Experiment gives Ca3Al2Si3O12 (Ia-3d) a C44 of 102.9 GPa (grossular garnet, single crystal, 300 K). Calculations on grossular (Ca3Al2Si3O12) with vdW-DF3-opt2 yield an elastic modulus C33 of 310 GPa, an elastic modulus C44 of 98.2 GPa and an elastic modulus C66 of 98.2 GPa.
Measurements on ZnGeN2 (Pna21) find a = 6.44, b = 5.467, c = 5.191 Å (ordered orthorhombic, wurtzite-derived, Pna21 setting, x-ray diffraction, on the paper's own axes). Calculations on beta-NaFeO2-type ZnGeN2 with AM05 yield an a-axis length of 5.443 Å, a b lattice parameter of 6.408 Å and a c lattice constant of 5.183 Å.
Measurements on NiSO4 (Cmcm) find an ordered moment of 2.1 μB (CrVO4 type, for Ni, neutron diffraction). With RPBE, we obtain for NiSO4 [Cmcm] a m_spin(Ni) of 1.60 μ_B.
Calculations on m-Li2ZrO3 (with r2SCAN cell and atomic positions) with RPA yield a cohesive energy E_coh of 5.65 eV/atom.
In the lab, EuTe (Fm-3m) shows a C11 of 93.6 GPa (77.6 K) and a C12 of 6.7 GPa (single crystal, 77.6 K, ultrasonic velocities). Calculations on rock-salt EuTe with PBE+D3 yield a rigidity modulus μ of the isotropic aggregate of 26.0 GPa, an E_iso of 63.4 GPa, a Poisson's ratio (polycrystalline average) of 0.220, an elastic modulus C11 of 109 GPa, an elastic modulus C12 of 2.2 GPa and an elastic modulus C13 of 2.2 GPa.
When Ta5Si3 (I4/mcm) is measured, the formation enthalpy is -0.434 eV/atom (298 K). Calculations on alpha-Ta5Si3 with PET-OMATPES (a learned potential that was trained on r2SCAN), at its own relaxed structure and not DFT's yield a formation enthalpy of -0.66 eV/atom.
Experimentally, Pd3Sn (Pm-3m) has a volume of 15.61 Å³/atom (diffraction). Calculations on L12 Pd3Sn with r2SCAN+D3 yield a mean atomic volume of 15.7 Å³/atom.
In the lab, Y3Al5O12 (Ia-3d) shows a static permittivity of 10.6 (300 K, whispering-gallery modes). With HSE06+D3, we obtain for YAG (Y3Al5O12) [Ia-3d] a static k value of 10.5.
In the lab, KTiO(AsO4) (Pna21) shows a = 13.13, b = 6.581, c = 10.781 Å (diffraction, on the paper's own axes). With PBE+D3, we obtain for KTP-type KTiO(AsO4) an a-axis length of 13.185 Å, a b lattice parameter of 6.605 Å and a c lattice constant of 10.794 Å.
Calculations on Mo3Sb7 [Im-3m] with OFR2 yield a m_spin(Mo) of 0.00 μ_B.
Calculations on KInS2 [C2/c] with r2SCANh yield an a-axis length of 11.062 Å, a b lattice parameter of 11.060 Å, a c lattice constant of 15.067 Å and a β of 100.94 °.
With vdW-DF-cx, we obtain for C15 Laves phase TaV2 an elastic modulus C33 of 270 GPa, an elastic modulus C44 of 31.3 GPa and an elastic modulus C66 of 31.3 GPa.
Calculations on NbF5 [C2/m] with HSEsol (remark: it relaxed far from the starting structure) yield a theoretical smallest direct gap of 7.24 eV.
Measurements on BaTiO3 (Pm-3m) find a Young's modulus of 120 GPa (cubic, ceramic, above Tc), a C11 of 214 GPa (cubic) and a C12 of 140 GPa (cubic). Measurements on BaTiO3 (P4mm) find a shear modulus of 38 GPa (ceramic, 298 K, about 99% dense, ultrasonic) and a Poisson's ratio of 0.31 (polycrystal). With AM05, we obtain for cubic BaTiO3 [Pm-3m] a rigidity modulus μ of the isotropic aggregate of 114 GPa, an E_iso of 281 GPa, a Poisson's ratio (polycrystalline average) of 0.231, an elastic modulus C11 of 308 GPa, an elastic modulus C12 of 108 GPa and an elastic modulus C13 of 108 GPa.
In experiments on NiF2 (P42/mnm), the longitudinal speed of sound is 6.147 km/s (rutile, 300 K, isotropic Hill average from single-crystal elastic constants, ultrasonic pulse), the transverse speed of sound is 3.088 km/s (rutile, 300 K, isotropic Hill average from single-crystal elastic constants, ultrasonic pulse) and the Debye temperature is 461.9 K (rutile, 300 K, from elastic constants, from Hill average sound velocities at room temperature, ultrasonic pulse). Calculations on rutile NiF2 with DFT-PBE yield a longitudinal elastic wave velocity of 5.90 km/s, a shear-wave speed of 2.95 km/s and a θ_Debye of 427 K.
With AM05, we obtain for Hg7InS6Cl5 [P-1] an a-axis length of 7.547 Å, a b lattice parameter of 10.965 Å, a c lattice constant of 14.009 Å, a unit-cell parameter α of 110.67 °, a β of 107.21 ° and a lattice angle γ of 90.71 °.